Simulation summary

crystal; symmetry; case; theory; computed band gap [eV]; measured
Co3Ni; Pm-3m; -; PBEsol+DMFT; 0.00; -
TaCrAlC; P6_3mc; -; r2SCAN-L; 0.00; -
scheelite-type BaMoO4(001) surface; -; film 6.3 angstroms in thickness; r2SCAN+rVV10; 4.41; bulk BaMoO4 (scheelite, I41/a): optical gap = 4.47 eV (powder, ball-milled 30 min at 850 rpm, crystallite size 27 nm, UV-Vis absorption)
Sc4Ni5Zn; P4/mmm; -; HSEsol; 0.00; -
GdPdIn; P-62m; -; PBEsol+SOC; 0.00; -
BaIrPdIn2; P4/nmm; -; LDA; 0.00; -
Ag2TeI4(100) surface; I4/m; film 4.0 angstroms in thickness; r²SCAN; 0.00; -
Sc2PTe2; R-3m; -; r2SCAN+SOC; 0.00; -
NiAs-type CoSb(11-20) surface; P6_3/mmc; film 3.8 angstroms in thickness; r2SCAN+rVV10; 0.00; -
Mg4Ag5Bi(110) surface; P4/mmm; film 4.8 angstroms in thickness; LDA; 0.00; -
Pb3Sn3SeTe5; P2/m; -; HSE06; 0.15; -
CoNi2Cu(110) surface; P4/mmm; film 5.2 angstroms in thickness; HSE06; 0.00; -
HfPd2P2(11-20) surface; P-3m1; film 7.8 angstroms in thickness; r²SCAN; 0.00; -
Hf4VC5(001) surface; I4/mmm; film 11.2 angstroms in thickness; HSE06; 0.00; -
MgAgInTe3; P1; -; evGW0@r2SCAN; 1.29; -
Y2PdCuAl4(010) surface; Amm2; film 10.6 angstroms in thickness; PBEsol; 0.00; -
barite-type BaCrO4(100) surface; -; film 4.5 angstroms in thickness; HSE06; 4.60; bulk BaCrO4 (Pnma): optical gap = 2.63 eV (at an unstated temperature)
Hf3CoGe2(100) surface; Pnma; film 10.5 angstroms in thickness; r2SCAN+rVV10; 0.00; -
ScMoO2(10-10) surface; R-3m; film 3.5 angstroms in thickness; rMS-RPBEl; 0.00; -
Hf2S; P-3m1; -; HSE06; 0.00; -
Rh2Co; -; (0001) thin film, ~13 Å slab cut parallel to {111} of the cubic parent structure, with Ru occupying the outermost Rh sites; PBEsol; 0.00; -
SrLa2Ag(110) surface; P4mm; film 8.0 angstroms in thickness; HSE06; 0.00; -
Pt2Cu; Cmcm; -; HSE06; 0.00; -
CoNbGe2; P4/nmm; -; HSE06; 0.00; -
Ti2Au2Al3Ga; Fmmm; -; r²SCAN; 0.00; -
TiTaCN; R3m; -; HSE06; 0.00; -
TaMoN2(10-10) surface; P-3m1; film 12.4 angstroms in thickness; HSE06; 0.00; -
OsSbTe(001) surface; P2_1/c; film 9.2 angstroms in thickness; LDA; 0.00; -
Fe4CoAl; -; (110) thin film, thickness: approx. 8 Å; PBEsol; 0.00; -
In3GaSe3S; Cm; -; HSE06+D3(BJ); 1.12; -
Ga5As3Sb2(100) surface; I-4m2; film 8.3 angstroms in thickness; HISS; 1.44; "GaAs0.6Sb0.4 (alloy, F-43m): band gap = 0.95 eV (298 K, E0 transition; flash-evaporated films and bulk samples, optical measurement)"
Sc2PdAg(110) surface; P4/mmm; film 7.0 angstroms in thickness; PBEsol; 0.00; -